{"formula": "Al2CdHfS6", "sg": "#164", "xc": "r²SCAN+rVV10", "volume [Å³/atom]": 21.7}
{"formula": "V2O5 (vanadium pentoxide)", "sg": "#9", "experiment": "V2O5 (Pmmn): volume = 12.80 Å³/atom (292 K, diffraction)", "xc": "r²SCAN+rVV10", "volume [Å³/atom]": 12.8}
{"formula": "monoclinic Lu2O3", "sg": "C2/m", "experiment": "Lu2O3 (Ia-3): band gap = 5.5 eV", "xc": "DD-r²SCANH with spin-orbit coupling", "computed electronic band gap [eV]": 6.72}
{"formula": "Ba5O11Ti3", "sg": "#38", "xc": "hybrid DFT (HSE06)", "computed electronic band gap [eV]": 3.63}